First-principles data

crystal; space group; case; experiment; method; remark; result
VWN2; Imm2, #44; under biaxial strain of -2% in the (010) plane; -; DFT (PBEsol); -; "first-shell N bond distance (max.) 2.102 Å; out-of-plane strain ε⊥ for the (010) orientation 0.920 %"
MgZn4S5; R3m; -; -; r2SCAN meta-GGA; -; conduction-band effective mass 0.21 m_e
ordered SnSe0.75S0.25; Pm-3m, #221; under biaxial strain of +1.2% in the (111) plane; -; DFT (PBE); -; "unit cell dimension a 6.031 Å; ρ 5.633 g/cc; avg. NN distance rNN 3.015 Å; smallest first-neighbour distance of sulfur 3.015 Å; first-shell S bond distance (max.) 3.015 Å; out-of-plane strain ε⊥ for the (111) orientation -1.126 %"
LiAlSe2; R3m; -; -; PET-OMat-S (machine-learned potential); without LO-TO splitting; highest Γ-point phonon frequency 455 cm-1
PdSn4; Ccce; -; -; r2SCAN+rVV10; -; N(E) within ~0.2 eV of EF 0.327 states/eV per atom
InGaAlN3; P3m1; -; -; PET-OMat-S (machine-learned potential); -; C44 71.98 GPa
HfSi2; Fm-3m, #225; -; -; r2SCAN meta-GGA; -; ΔEf 0.29 eV atom⁻¹
InSb3S6; -; sheet; -; DFT (PBEsol); doubtful; electron affinity (EA) 4.82 eV
MgSiN2; P3m1; -; MgSiN2 (Pna21): smallest direct gap 6.35 eV (film, optical transmittance); DFT-LDA; -; theoretical direct band gap 1.544 eV
Ge3C; C2/m, #12; +2% (010) biaxial strain, out-of-plane dimension fixed; -; r2SCAN meta-GGA; -; "avg. NN distance rNN 1.961 Å; smallest first-neighbour distance of germanium 2.055 Å; first-shell Ge bond distance (max.) 2.183 Å"
HfSnO4; Cmmm, #65; -; -; SevenNet-l3i5 (machine-learned potential); -; mean atomic volume 12.7 Å^3/atom
Na6Cl5Br; Cmmm, #65; under biaxial strain of -1% in the (010) plane; -; PBE0@PBE; -; theoretical direct band gap 6.870 eV
LaFe2Si2; I4/mmm; -; -; PET-MAD-S 1.6 (machine-learned potential); -; mean atomic volume 16.5 Å^3/atom
Bi3P4; -; two-dimensional crystal; -; DFT-LDA; -; work function φ 5.56 eV
Mg2CdZn3O6; Cm, #8; -2.25% uniaxial deformation along [001]; -; DFT (PBEsol); -; lowest optical phonon frequency at Γ (imaginary shown as negative) 60.74 cm-1
Co2NiSn2S2; C2/m; -; -; RPBE; doubtful: it includes the strain energy of another functional's geometry; ΔEf -0.22 eV atom⁻¹